Computed values

SrSiAs2O8 (#12) was studied in SevenNet-l3i5+D3(BJ) (machine-learned potential), where its average volume per atom equals 12.7 Å^3/atom. Y2ScCu3 (#123) was studied in MACE-MPA-0 (machine-learned potential), where its average volume per atom equals 20.0 Å^3/atom. MgAgLa4HgSn (#47) was studied in PET-OMAD-S (machine-learned potential) (remark: doubtful: it relaxed to a cell whose proportions differ from the given one's by over 8%), where its average volume per atom equals 28.3 Å^3/atom. When GaSe (P63/mmc) is measured, the volume is 24.24 Å³/atom (diffraction). Within PET-MAD-S 1.6+D3(BJ) (machine-learned potential), gallium(II) selenide (#38) is found to have an average volume per atom of 24.4 Å^3/atom. Co6HfTi2Si6 (#69) was studied in r²SCAN+rVV10, where its average volume per atom equals 12.7 Å^3/atom. LaYSbO2 (#107) was studied in PBEsol, where its average volume per atom equals 20.6 Å^3/atom. Within PET-OMat-S (machine-learned potential), SrNi2Ge2 (I4/mmm) is found to have an average volume per atom of 18.1 Å^3/atom. Experimentally, FeAs (Pnma) has a volume of 13.81 Å³/atom (diffraction). Within MACE-MPA-0 (machine-learned potential), MnP-type FeAs (Pnma) (remark: not the ground state) is found to have an average volume per atom of 13.2 Å^3/atom.